First-principles data

formula, symmetry, case, functional, result, observed
orthorhombic RbLu2F7, "Pmmn, no. 59", "gap: HSE06, wavelength: 589, thickness: 500", r2SCAN+rVV10 with independent particles and HSE06's gap, high-frequency dielectric constant ε∞ in the independent-particle approximation 2.52, -
LaIrH6, F-43m, -, DFT-r2SCAN, mass density 5.94 g/cm3; energy relative to the most stable decomposition products -251 meV per atom; cohesive energy Ec 3.73 eV/atom, -
tetragonal Mn2BeB2, "I41/amd, no. 141", -, DFT-r2SCAN, computed bandgap energy 0.00 eV, -
monoclinic HgCdO2, "Cm, no. 8", -, DFT-r2SCAN, V/N 15.7 A^3/atom, HgCdO2 (C2/m): volume = 15.04 Å³/atom (diffraction)
cubic CsAg, "Fm-3m, no. 225", -, DFT-PBE, total magnetic moment per atom 0.00 μ_B/atom, -
scheelite-type AgReO4, -, -, HSE06 under pressure (with r2SCAN's cells and pressures), change in the lowest direct HSE06 energy gap per unit volumetric strain 4.97 eV, -
cubic Tl2SiF6, "Fm-3m, no. 225", -, r2SCAN+rVV10, mass density 6.32 g/cm3; energy relative to the most stable decomposition products 8 meV per atom; cohesive energy Ec 4.54 eV/atom, density = 5.72 g/cm³
orthorhombic Li5Fe3N4, "Cmmm, no. 65", -, DFT-r2SCAN, mass density 3.61 g/cm3; energy relative to the most stable decomposition products 105 meV per atom; cohesive energy Ec 3.80 eV/atom, -
tetragonal Lu2Ni3P4, "P-4m2, no. 115", -, DFT-r2SCAN, V/N 14.5 A^3/atom, -
PoTe, P3221, -, r2SCAN+rVV10, V/N 35.8 A^3/atom, -
rhombohedral CoO2, "R-3m, no. 166", -, r2SCAN+rVV10, total magnetic moment per atom 0.00 μ_B/atom, -
orthorhombic Li2MnCl4, "Cmmm, no. 65", -, r2SCAN+U+rVV10, maximum local magnetic moment 4.48 Bohr magnetons; net magnetization 0.00 T; magnetic energy difference ΔE = E_other − EFM (lowest-energy other order) -1 meV per magnetic atom, -
KNaS, Pnma, -, r2SCAN+rVV10, total magnetic moment per atom 0.00 μ_B/atom, -
cubic Tl3TaS4, "P-43m, no. 215", -, DFT-r2SCAN, mass density 3.36 g/cm3; energy relative to the most stable decomposition products 91 meV per atom; cohesive energy Ec 3.98 eV/atom, -
tetragonal Mg2SiS4, "I-42m, no. 121", -, DFT-HSE06, computed bandgap energy 4.77 eV, -
orthorhombic Ca3Fe2O5Br2, "Imm2, no. 44", -, r2SCAN+U, total magnetic moment per atom 0.00 μ_B/atom, -
hexagonal YHTe, "P-6m2, no. 187", -, G0W0@r2SCAN, lowest direct r2SCAN+G0W0 bandgap 2.62 eV; energy of the minimum direct gap above Eg in r²SCAN-based G₀W₀ 0.04 eV, -
VSCl, I41md, -, DFT-r2SCAN, maximum local magnetic moment 1.75 Bohr magnetons; net magnetization 0.39 T; magnetic energy difference ΔE = E_other − EFM (lowest-energy other order) 10 meV per magnetic atom, -
tetragonal BaYMn2O5, "P4/mmm, no. 123", -, DFT-r2SCAN, mass density 5.98 g/cm3; energy relative to the most stable decomposition products -28 meV per atom; cohesive energy Ec 5.80 eV/atom; D(EF) 0.08 per eV per atom, -
LiB5S2, I422, -, DFT-PBE, computed bandgap energy 1.54 eV, -
Sc5Ge3, P63/mcm, -, DFT-PBE, total magnetic moment per atom 0.00 μ_B/atom, -
TaNiGe, Pnma, -, DFT-r2SCAN, total magnetic moment per atom 0.00 μ_B/atom, -
Tm2Ag5In, R-3m, no spin, DFT-PBE, mass density 10.01 g/cm3; D(EF) 0.45 per eV per atom, -
SrI2, P63/m, -, r2SCAN+rVV10, total magnetic moment per atom 0.00 μ_B/atom, -